Calculated properties

According to DFT-PBE, ordered In0.5Al1.5O3 (Cm) (-1% (001) biaxial strain) has a calculated lowest direct bandgap of 3.352 eV.
According to DFT-PBEsol, In3Ga2AlP6 (C222) (constrained to the In3Ga2AlAs6 lattice) has a calculated lowest direct bandgap of 0.500 eV.
At the vdW-DF-cx level, Na2H3CO4F (P2_1/m) (+2% biaxial strain in (010), no Poisson relaxation) shows a calculated lowest direct bandgap of 5.336 eV.
At the GFN1-xTB (tight binding) level, AlB7As8 (Fmm2) (remark: doubtful: it relaxed to a cell whose proportions differ from the given one's by over 8%) shows a calculated lowest direct bandgap of 0.451 eV.
According to mBJ, Ba3SrZr2O8 (Amm2) (+3% uniaxial strain along [001], other dimensions held) has a calculated lowest direct bandgap of 4.088 eV.
At the LAK level, AsSb3STe5 (R3m) shows a calculated lowest direct bandgap of 0.249 eV.
According to HSE06@PBE, ordered ZnSn0.5Si0.5O3 (R3) has a calculated lowest direct bandgap of 4.336 eV.
Experiment gives ZrO2 (tetragonal, P42/nmc) a smallest direct gap of 5.87 eV (film, nanostructure, 5 nm layers in Al2O3 nanolaminate, Al2O3 absorption subtracted, optical transmission and reflection). At the GW (G0W0@PBE) level, tetragonal zirconium oxide (under an applied pressure of 5 GPa) shows a calculated lowest direct bandgap of 5.714 eV.
According to HSE06@PBE, ordered Sn0.5Si0.5O2 (C222_1) ([100] axis strained by +2.4%, remaining dimensions unchanged) has a calculated lowest direct bandgap of 4.723 eV.
At the hybrid DFT (HSE06) level, InAl2As3 (P3m1) shows a calculated lowest direct bandgap of 1.579 eV.
According to HSE06@PBE, yttrium monoaluminate (YAlO3) (R32) has a calculated lowest direct bandgap of 6.163 eV.
According to r2SCAN+D3(BJ), H2SeO4 (P2_12_12_1) has a calculated lowest direct bandgap of 4.292 eV.
According to GW (G0W0@PBE), ordered CuGa0.5Al0.5O2 (P-3m1) has a calculated lowest direct bandgap of 3.045 eV.
At the PBE+D3 level, otavite (CdCO3) (R-3c) (-3.6% biaxial strain in the (10-10) plane) shows a calculated lowest direct bandgap of 3.817 eV.
At the hybrid DFT (HSE06) level, a 2D form of gold monobromide (AuBr) shows a calculated lowest direct bandgap of 3.188 eV.
According to HSE06@PBE, ordered GeS0.125Se0.875 (Pm) (+3% biaxial strain in (001), no Poisson relaxation) has a calculated lowest direct bandgap of 1.525 eV.
According to B3LYP, Ca5As3H (P63/mcm) (+2% biaxial strain in the (0001) plane, other dimensions held) has a calculated lowest direct bandgap of 1.560 eV.
Experiment gives LiGaO2 (Pna21) a band gap of 5.6 eV (powder, optical band gap). According to LDA (VWN), alpha-lithium gallium oxide has a calculated lowest direct bandgap of 4.186 eV.
According to PBE0@PBE, antifluorite dipotassium sulfide has a calculated lowest direct bandgap of 4.528 eV.
According to HSE06+D3(BJ), ordered Sn0.2Si0.8C (P3m1) has a calculated lowest direct bandgap of 3.133 eV.
According to PBE0, germanium carbide (GeC) (P6_3/mmc) (under an applied pressure of 0.5 GPa) has a calculated lowest direct bandgap of 1.781 eV.
According to HSE06+D3(BJ), a sheet of AgP2BiS6 has a calculated lowest direct bandgap of 2.971 eV.
At the DFT (LDA) level, HfNF (F-43m) shows a calculated lowest direct bandgap of 4.083 eV.
At the DFT (r2SCAN) level, MgCd2Zn2HgO6 (Cm) shows a calculated lowest direct bandgap of 0.416 eV.
At the HSE06@PBE level, GeSiO4 (Cmmm) (-2% uniaxial strain along [100]) shows a calculated lowest direct bandgap of 4.733 eV.
At the hybrid DFT (HSE06) level, a 2D form of TiSnS4 (constrained to the ZrSnS4 lattice) shows a calculated lowest direct bandgap of 1.625 eV.
At the hybrid DFT (HSE06) level, ordered Sc0.5Al0.5N (P4/mmm) (+1.6% (100) biaxial strain) shows a calculated lowest direct bandgap of 1.775 eV.
Measurements on BN (hexagonal (layered), P63/mmc) find a smallest direct gap of 6.42 eV (film, 300 K, photocurrent excitation spectroscopy). According to GFN1-xTB (tight binding), zinc-blende boron nitride (-1.5% (111) biaxial strain) has a calculated lowest direct bandgap of 9.630 eV.
At the DFT-PBE level, ε-Ag2V4O11 (C2/m) (-1.5% uniaxial strain along [001]) shows a calculated lowest direct bandgap of 0.833 eV.
According to hybrid DFT (HSE06), YSc4In3N8 (Pm) (+1% (001) biaxial strain) has a calculated lowest direct bandgap of 2.299 eV.
In the lab, unstrained SiC (cubic, F-43m) shows a smallest direct gap of 6.0 eV (300 K). At the DFT (r2SCAN) level, 2H-SiC (P63mc) (+1.5% biaxial strain in the (0001) plane, other dimensions held) shows a calculated lowest direct bandgap of 4.278 eV.
According to DFT (r2SCAN), CuScNF (P3m1) has a calculated lowest direct bandgap of 1.675 eV.